According to AM05, zincblende magnesium telluride has a hole mass (harmonic mean over directions) of 0.419 m_e.

According to LDA, CO4Si [F-43m, #216] has a formation energy of -1.87 eV/atom.

According to PBE, GeSiO4 [P21] has a formation energy of -2.20 eV/atom.

According to PET-OMat-S (machine-learned potential), CInZr2 MAX phase has a formation energy of -0.74 eV/atom.

According to PET-OMAD-S+D3(BJ) (machine-learned potential), zinc-blende gallium antimonide (-2.4% uniaxial deformation along [001]) has a lowest optical phonon at the zone centre (negative if imaginary) of 225.0 cm⁻¹.

According to PET-OMat-S (machine-learned potential), C5Hf4Zr [I4/mmm, #139] (ε_biax = +0.75% in the (001) plane) has a volume of 12.8 Å³/atom.

At the PET-OMat-S (machine-learned potential) level, Mo3Ti [Pm-3n] shows a shear modulus (Hill average) of 88.70 GPa, a Young's modulus (Hill average) of 232.4 GPa, an elastic constant C11 of 384.0 GPa, an elastic constant C12 of 113.6 GPa, an elastic constant C44 of 66.46 GPa and a Poisson's ratio (Hill average) of 0.310.

According to PET-OMat-S (machine-learned potential), cadmium chloride [Pnnm, #58] has a formation energy of -1.25 eV/atom. Experimentally, CdCl2 (R-3m) has a formation enthalpy of -391.5 kJ/mol (298 K).

At the HSE06@PBE level, HgBr [I4/mmm] shows a calculated smallest direct gap of 3.350 eV.

At the PBEsol level, scandium oxide [P-3m1, #164] (+3.6% strain along [11-20], no Poisson relaxation) shows a mean distance to the nearest neighbour of 2.117 Å, a shortest distance from Sc to its first shell of neighbours of 2.054 Å and a longest distance from Sc to its first shell of neighbours of 2.445 Å.

At the HSE06@PBE level, Zn2SSe [P3m1] shows a calculated smallest direct gap of 2.335 eV.

At the r2SCAN level, Ga3NPAs [P3m1] shows a density of states within about 0.2 eV of the Fermi level of 0.065 states/eV per atom.

According to PET-OMat-S+D3(BJ) (machine-learned potential), WMoO4 [P-6m2] (-1% biaxial strain in the (0001) plane) has an energy relative to the unstrained cell of 5.329 meV/atom and a mean in-plane stress, positive in tension of -7.587 GPa.

At the GFN1-xTB (tight binding) level, GeSi3 [P3m1, #156] (+0.8% uniaxial deformation along [0001]) (remark: without LO-TO splitting) shows a highest zone-center phonon of 442 cm-1. Experimentally, Si0.75Ge0.25 (diamond-type random alloy, Fd-3m) has a highest zone-centre phonon of 502 cm⁻¹ (film, 300 K, Raman scattering).

According to PET-OMAD-S (machine-learned potential), niobium phosphide [P-6m2, #187] (-2.25% (10-10) biaxial strain, out-of-plane dimension fixed) has an energy relative to the unstrained cell of 23.19 meV/atom and a mean in-plane stress, positive in tension of -11.13 GPa.

At the GW (G0W0 from PBE) level, HfSSe [P3m1, #156] shows a calculated band gap of 1.27 eV.